DFT results

Compound & Space group & Case & Method & Remark & Result & expt. \\
\hline
orthorhombic CsH$_{2}$I & Pmmn & - & SevenNet-0+D3(BJ) (machine-learned potential) & doubtful: it relaxed to a cell whose proportions differ from the given one's by over 8% & lowest zone-center optical phonon frequency (negative if imaginary) 12.75 cm⁻¹ & - \\
orthorhombic Ge$_{3}$SiVW & Amm2 & - & GGA-PBEsol & - & formation enthalpy -0.21 eV atom⁻¹ & - \\
monoclinic CaMoO$_{6}$Pb$_{2}$ & C2/m & - & GGA-PBEsol & - & formation enthalpy -1.94 eV atom⁻¹ & - \\
orthorhombic Al$_{5}$Ta$_{3}$ & Cmmm & - & HSE06 hybrid DFT & - & N(E) within ~0.2 eV of E$_{F}$ 0.374 states/eV per atom & - \\
rhombohedral InSc$_{2}$Te & R3m & - & r2SCAN meta-GGA & - & volume per atom 25.5 Å^3/atom & - \\
HP3-S$_{2}$Si & - & under uniaxial strain of +2.25% in the [110] direction & HSE12s & - & volume per atom 22.5 Å^3/atom & unstrained S2Si (I-42d): volume = 21.34 Å³/atom (diffraction) \\
Cs3AuBr2 & I4/mmm & - & MACE-MPA-0 (machine-learned potential) & - & K$_{0}$ 8 GPa & - \\
cubic GeHfIrLi & F$\bar{4}$3m & in the unit cell of LiHfIrSi & DD-r2SCANH & - & calculated electronic band gap 2.11 eV & - \\
tetragonal Cl$_{2}$Fe$_{2}$OS$_{2}$Sr$_{2}$ & I4/mmm & - & HSE06 hybrid DFT & - & volume per atom 19.6 Å^3/atom & - \\
BiSeO & I4/mmm & - & r2SCAN meta-GGA & - & lattice constant a 3.994 Å; lattice constant c 15.54 Å; crystal density 8.143 g/cm³; avg. NN distance r$_{NN}$ 2.353 Å & - \\
L12 AuAg3 & Pm-3m & - & rVV10 & doubtful & N(E) within ~0.2 eV of E$_{F}$ 0.312 states/eV per atom; average Fermi velocity 10.65 10⁵ m/s & - \\
MgO & Fm-3m & +0.5% uniaxial strain along [111] & r2SCAN meta-GGA & - & strain energy E$_{s}$ 0.215 meV per atom; uniaxial stress (tension positive) 1.827 GPa & - \\